Computed values

Within WC, Sr2OCl2 (space group Cmmm, orthorhombic) is found to have a formation energy of -2.8 eV per atom.

Within MACE-MPA-0+D3(BJ) (machine-learned potential), beta-quartz SiO2 (-3% biaxial strain parallel to (0001)) is found to have a cell volume per atom of 13 Å^3/atom. Experimentally, unstrained SiO2 (P6222) has a volume of 13.23 Å³/atom (diffraction).

rutile SnO2 (space group P42/mnm) (+1.6% uniaxial strain along [001], other dimensions held) was studied in optB88-vdW, where its elastic strain energy equals 3.231 meV/atom and its uniaxial stress (tension positive) equals 5.013 GPa.

PdHg2Zn (space group Pmm2, orthorhombic) (-3% biaxial strain parallel to (001)) was studied in optB88-vdW, where its cell volume per atom equals 19 Å^3/atom.